Simulation summary

According to DFT (PBEsol), a (001)-oriented SnGeO<sub>4</sub> surface [C2/m] (7.4 Å film) has a theoretical smallest direct gap of 2.466 eV.

At the r²SCAN+SOC level, half-Heusler HfPtPb shows a theoretical smallest direct gap of 0.979 eV.

At the HSE06 hybrid DFT level, the (001) surface of ZrTiO4 [C2/m] (7.2 Å film) shows a theoretical smallest direct gap of 4.648 eV. Measurements on bulk ZrTiO4 (alloy, Pbcn) find a band gap of 3.65 eV (diffuse reflectance at room temperature).

According to HSE06 hybrid DFT, Fr<sub>2</sub>Pd<sub>3</sub>Te<sub>4</sub> [Fmmm] has a theoretical smallest direct gap of 1.608 eV.

At the DFT (PBEsol) level, a (11-20)-oriented CdHgZn<sub>3</sub>Te<sub>5</sub> surface [R3m] (4.4 Å film) shows a theoretical smallest direct gap of 1.976 eV.

At the HISS level, the (100) surface of ScSeS [P-1] (11.2 Å film) (remark: doubtful: the k-mesh, or the interpolation on it, may be too coarse) shows a theoretical smallest direct gap of 1.619 eV.

According to HISS, a (010)-oriented Bi<sub>2</sub>AsS<sub>2</sub> surface [C2/m] (6.1 Å film) has a theoretical smallest direct gap of 1.159 eV.

According to HSEsol, Hf3S2SeTe3 [R3] has a theoretical smallest direct gap of 1.181 eV.